Computed values

When Ruddlesden-Popper Ba2O4Zr (-1.5% equibiaxial strain in (001)) is calculated with HSE06 hybrid DFT, the theoretical E_gap is 4.76 eV. We ran DD-r2SCANH+SOC on hafnium titanium sulfide (Hf2TiS6) (P-3m1) and found that its theoretical E_gap is 1.19 eV. We ran HSEsol on the Ca-Mg-Cd compound Ca10MgCd (I4/mmm) and found that its theoretical E_gap is 0.00 eV. When O8Se3Te (Ama2) (uniaxial ε_[010] = -3%, ε⊥ = 0) is calculated with r2SCAN+D3(BJ), the theoretical E_gap is 3.54 eV. When FeSi-type RuSi (P2_13) (uniaxial strain ∥ [001]: -3%) is calculated with DFT-LDA (remark: doubtful: the gap is so narrow that the bands may be crossed or inverted), the theoretical E_gap is 0.05 eV. In experiments on unstrained RuSi (P213), the band gap is 0.26 eV (electrical transport). When Ga5Al3N8 (R3m) is calculated with DD-RSH-CAM, the theoretical E_gap is 4.11 eV. We ran MGGAC on zinc aluminum selenide (ZnAl2Se4) (I-42m) and found that its theoretical E_gap is 3.44 eV. In the lab, ZnAl2Se4 (I-4) shows a band gap of 3.52 eV (at 13 K, by optical spectroscopy, on a single crystal). When the Ba-Sr-Ca-Zn compound BaSrCa2Zn (P4/mmm) is calculated with HSE12, the theoretical E_gap is 0.00 eV. We ran HSE03 on cubic Laves phase Cr2Zr and found that its theoretical E_gap is 0.00 eV. We ran DFT (PBEsol) on NbTi2Mo5 (I4/mmm) and found that its theoretical E_gap is 0.00 eV. We ran HSE06 hybrid DFT on the Ni-Pd compound NiPd (R-3m) and found that its theoretical E_gap is 0.00 eV. We ran HISS on LiAlSe2 (I-42d) and found that its theoretical E_gap is 4.30 eV. Measurements on LiAlSe2 (Pna21) find a band gap of 3.6 eV (powder, optical band gap).